Computed values

| compound | symmetry | measured | theory | average volume per atom [Å³/atom] |
|---|---|---|---|---|
| ordered HgTe0.5Se0.5 | P-4m2 | - | LAK | 34.7 |
| ordered Sn0.5Si2.5C | Amm2 | - | PBEsol | 15.7 |
| MoTaC2 | Imm2 | - | PET-OMAD-S (machine-learned potential) | 10.7 |
| ordered InSe0.5S0.5 | Pmn21 | - | PBE | 27.3 |
| orthorhombic iron ditelluride | - | volume = 21.44 Å³/atom (diffraction) | r2SCAN | 21.2 |
| Sn8Ge4Pb3Si | P3m1 | - | PBEsol | 31.6 |
| CrB-type calcium monosilicide | - | volume = 24.22 Å³/atom (diffraction) | PBEsol | 23.1 |
| yttrium platinum antimonide | F-43m | volume = 23.05 Å³/atom (diffraction) | r2SCAN | 23.8 |
| Al5Mo | P6322 | volume = 15.43 Å³/atom (diffraction) | r2SCAN | 15.1 |
| palladium diphosphide | C2/c | - | PET-OMAD-S+D3(BJ) (machine-learned potential) | 15.8 |
| SrTaNO2 | Pmc21 | - | PBEsol | 13.1 |
| lanthanum yttriate | P-3m1 | - | LDA | 14.2 |
| zinc tin antimonide | Fdd2 | - | r2SCAN | 31.6 |
| ordered PdTe0.25Se1.75 | P3m1 | - | PET-OMAD-S (machine-learned potential) | 19.7 |
| In2Ga2Sb3P | Fmm2 | - | PET-MAD-S 1.6 (machine-learned potential) | 29.4 |
| ZnCd3Te4 | P-43m | - | Stillinger-Weber (force field) | 32.5 |
| HfZr2TiO8 | I-42m | - | PBEsol | 10.8 |
| Co3Ni2Si10 | C2/m | - | PET-OMat-S (machine-learned potential) | 12.9 |
| germanium monophosphide | C2/m | volume = 20.75 Å³/atom (90 K, diffraction) | PBE+D3(BJ) | 19.7 |
| AlRe2B2 | Cmmm | - | r2SCAN | 10.6 |
| AlIn3N4 | P-43m | - | r2SCAN+D3(BJ) | 14.0 |
| Ag2LiGe | Fm-3m | volume = 15.82 Å³/atom (diffraction) | PBE | 16.6 |
| Al3Ti4Si4Ge | C2 | - | PBEsol | 14.9 |
| CdZnTe2 | I-42d | - | PBEsol | 30.9 |